Simulation summary

[r2SCAN] Al1 Hf2 Si2 (Immm), (010) plane strained biaxially by -1.6%: volume = 16.3 Å³/atom
[HSE06] Ca1 P4 Zn5 (P-3m1): volume = 18.1 Å³/atom
[rMS-RPBEl] S2 Zr1 (Pca21): volume = 20.5 Å³/atom
[PBEsol] Sn6S2SeTe3 (C2/m): volume = 27.6 Å³/atom
[PET-OMAD-S (machine-learned potential)] Ag1 In2 La1 Mg3 (P-4m2): volume = 24.4 Å³/atom
[LDA] InGa3P3Sb (R3m): volume = 23.0 Å³/atom
[rVV10] S1 Sb3 Sc1 Se4 Te1 (Pm): volume = 27.9 Å³/atom
[rVV10] Hf1 Pt3 S8 (P-3m1), (0001) plane strained biaxially by -1.5%: volume = 19.9 Å³/atom
[HSE06] Al1 B1 Ga2 N4 (P-42m): volume = 9.5 Å³/atom
[r2SCAN] Bi7 In8 P1 (F-43m): volume = 36.8 Å³/atom
[EAM (force field)] ZrNi3 (Fmmm): volume = 12.8 Å³/atom [lab value: ZrNi3 (P63/mmc): volume = 13.27 Å³/atom (diffraction)]
[r2SCAN] Al1 Ga3 Sb4 (Pm): volume = 29.0 Å³/atom
[PBEsol] As1 Ba4 Br2 Rh1 (P2/m): volume = 35.3 Å³/atom
[r2SCAN] Ca1 Mg1 O2 (R-3m), (0001) plane strained biaxially by -2.4%: volume = 11.1 Å³/atom
[HSE06] Ga1 In2 P3 Y6 (C2/m): volume = 25.7 Å³/atom
[PBEsol] Al1 B1 Ga1 N3 (Imm2): volume = 9.1 Å³/atom
[HSE06] Cd4 Mg2 Se5 Te1 (P3m1), under 0.5 GPa pressure: volume = 28.9 Å³/atom
[PET-OMat-S (machine-learned potential)] Cd1 Ga2 Se2 Te2 (C2): volume = 30.4 Å³/atom
[PBEsol] Zr2CuH2 (I4/mmm): volume = 12.2 Å³/atom
[SevenNet-0 (machine-learned potential)] Mn5 S4 Se1 (Cm) (remark: not the ground state): volume = 23.3 Å³/atom
[r2SCAN] Ga1 N2 Sc1 (Cm), uniaxial strain ε = -1% along [010]: volume = 12.5 Å³/atom
[HSE06] γ-CsSnBr3: volume = 38.5 Å³/atom
[optPBE-vdW] AgCu2PS4 (I-42m): volume = 19.2 Å³/atom
[PBEsol+D3] H4 I1 K5 (Immm): volume = 27.1 Å³/atom
[PBEsol] Cu2 Si2 Zr1 (Fmmm) (remark: doubtful: it relaxed to a cell whose proportions differ from the given one's by over 8%): volume = 14.0 Å³/atom
[r2SCAN] K2 Se4 Ta1 Tl1 (I-42m), (001) plane strained biaxially by -3.6%: volume = 30.2 Å³/atom
[r2SCAN] Al1 Mn1 (Pm-3m): volume = 14.0 Å³/atom
[PBEsol] Ca1 Mg1 S2 (R-3m): volume = 19.8 Å³/atom
[PBEsol] SrInAlTe4 (P4/nbm): volume = 33.8 Å³/atom
[r2SCAN] Co1 Ge1 Sn1 (F-43m): volume = 17.0 Å³/atom
[N12] Be1 Se2 (Pa-3): volume = 16.8 Å³/atom
[r2SCAN] Bi1 Rh1 S1 (P213): volume = 19.7 Å³/atom